WTeO<sub>6</sub> in P4mm was studied in revTPSS (remark: doubtful: it includes the strain energy of another functional's geometry), where its energy of formation equals -1.35 eV per atom.

Within GGA-PBEsol, SnGeS<sub>3</sub>Se in P1 is found to have an energy of formation of -0.31 eV per atom.

Within r²SCAN+D3(BJ)-ATM, rhombohedral potassium metaniobate in R3m (started as R3c) is found to have an energy of formation of -2.81 eV per atom. Measurements on KNbO3 (orthorhombic perovskite, Amm2) find a formation enthalpy of -1336 kJ/mol (powder, 298 K, oxide melt solution calorimetry with thermochemical cycle).

Within GGA-PBEsol, SnSiC<sub>2</sub> in R3m is found to have an energy of formation of 0.39 eV per atom.

CuAl<sub>2</sub>B<sub>6</sub> in C2/m was studied in MACE-MPA-0 (machine-learned potential), where its energy of formation equals 0.05 eV per atom.

Mn<sub>6</sub>IrPt in P-6m2 was studied in r²SCAN (remark: doubtful: it includes the strain energy of another functional's geometry), where its energy of formation equals 0.18 eV per atom.

Within LDA, HfZr<sub>3</sub>Se<sub>8</sub> in P-4m2 is found to have an energy of formation of -1.10 eV per atom.

Within GGA-PBEsol, K<sub>2</sub>TaNbO<sub>6</sub> in Fm-3m (remark: doubtful: it includes the strain energy of another functional's geometry) is found to have an energy of formation of -2.66 eV per atom.

Within r²SCAN, Au<sub>4</sub>Cd in R-3m (remark: doubtful: it includes the strain energy of another functional's geometry) is found to have an energy of formation of -0.03 eV per atom.

Within BLYP, TiCoNiAg in P4mm (remark: doubtful: it includes the strain energy of another functional's geometry) is found to have an energy of formation of -0.13 eV per atom.

SbTaBi<sub>2</sub>Cl<sub>2</sub> in P-6m2 was studied in PET-OMat-S (machine-learned potential) (remark: doubtful: it includes the strain energy of another functional's geometry), where its energy of formation equals -0.11 eV per atom.

V3Al2C in P4132 was studied in GGA-PBE, where its energy of formation equals -0.40 eV per atom.

Within PBE+U, Ca<sub>2</sub>CrOF<sub>6</sub> in Cc is found to have an energy of formation of -3.46 eV per atom.

Within rev-vdW-DF2, PbMgSe2 in R3m is found to have an energy of formation of -0.82 eV per atom.

Within r²SCAN, TiCoCu<sub>2</sub>Al<sub>2</sub> in Amm2 (remark: doubtful: it includes the strain energy of another functional's geometry) is found to have an energy of formation of -0.24 eV per atom.

InTiO<sub>3</sub> in Pm-3m was studied in r²SCAN, where its energy of formation equals -2.28 eV per atom.

LiCaAlP<sub>2</sub> in Pmmm was studied in LDA, where its energy of formation equals -0.29 eV per atom.

Within LDA, a two-dimensional (2D) nanosheet of ZrSn<sub>2</sub>S<sub>6</sub> is found to have an energy of formation of -0.82 eV per atom.

IrCu<sub>3</sub>Al<sub>8</sub> in C2 was studied in GGA-PBE (remark: doubtful: it includes the strain energy of another functional's geometry), where its energy of formation equals -0.29 eV per atom.

Sr<sub>3</sub>SbCl<sub>3</sub> in Pm-3m was studied in PET-OMat-S+D3(BJ) (machine-learned potential), where its energy of formation equals -2.11 eV per atom.

Within WC, zirconium titanate (ZrTiO<sub>4</sub>) in P-4m2 (remark: doubtful: it includes the strain energy of another functional's geometry) is found to have an energy of formation of -3.20 eV per atom. In the lab, ZrTiO4 (Pbcn) shows a formation enthalpy of -2024.1 kJ/mol (298 K).

Within PET-OMat-S (machine-learned potential), RbCuCrN2 in P-4m2 is found to have an energy of formation of 0.00 eV per atom.

In<sub>2</sub>Al<sub>2</sub>PBi<sub>3</sub> in Pmm2 was studied in GGA-PBE, where its energy of formation equals -0.04 eV per atom.

Within PET-OMat-S+D3(BJ) (machine-learned potential), In<sub>2</sub>Ga<sub>4</sub>AlSb<sub>7</sub> in Imm2 is found to have an energy of formation of -0.06 eV per atom.

Within PBE+U, BaYMnO<sub>4</sub> in Pnma is found to have an energy of formation of -3.04 eV per atom.

BAl<sub>3</sub>As<sub>4</sub> in P-43m was studied in GGA-PBE (remark: doubtful: it includes the strain energy of another functional's geometry), where its energy of formation equals -0.23 eV per atom.

Within GGA-PBEsol, titanium(IV) oxide-II (remark: doubtful: it includes the strain energy of another functional's geometry) is found to have an energy of formation of -3.13 eV per atom. In the lab, TiO2 (tetragonal (γ)) shows a formation enthalpy of -944 kJ/mol (298 K).

Within PET-OMAD-S (machine-learned potential), ZrSi<sub>2</sub>N<sub>4</sub> in Cc is found to have an energy of formation of -1.24 eV per atom.

SrLi<sub>4</sub>CTe in R3m was studied in GGA-PBE, where its energy of formation equals -0.21 eV per atom.

CoAg in P4mm was studied in GGA-PBEsol, where its energy of formation equals 0.31 eV per atom.

Within GGA-PBEsol, SrTiNi<sub>2</sub>P<sub>2</sub> in R3m is found to have an energy of formation of -0.78 eV per atom.

Within PET-OMAD-S (machine-learned potential), a two-dimensional (2D) nanosheet of plumbous iodide (PbI<sub>2</sub>) is found to have an energy of formation of -0.77 eV per atom.